At the PET-OMat-S (machine-learned potential) level, C40 VSi₂ in P6₄22 shows a volume of 13 Å^3/atom. In the lab, it shows a volume of 12.82 Å³/atom (diffraction). At the PET-OMAD-S+D3(BJ) (machine-learned potential) level, InAl2P3 in Imm2 shows a volume of 21 Å^3/atom. According to SevenNet-l3i5 (machine-learned potential), Nb₃Co₃Ge₂Si in P-62m has a volume of 14 Å^3/atom. According to GGA-PBEsol, Ge2SiN4 in Pm has a volume of 12 Å^3/atom. According to r²SCAN, WP₂ in P-6m2 has a volume of 17 Å^3/atom. As measured, WP2 (Cmc21) has a volume of 14.64 Å³/atom (diffraction). According to MACE-MPA-0 (machine-learned potential), IrCo in C2/m has a volume of 13 Å^3/atom. According to PET-OMat-S (machine-learned potential), ordered Hf₀.₅Ti₀.₅C in R-3m has a volume of 11 Å^3/atom. According to PET-OMat-S (machine-learned potential), TiVSi₄ in Amm2 has a volume of 14 Å^3/atom.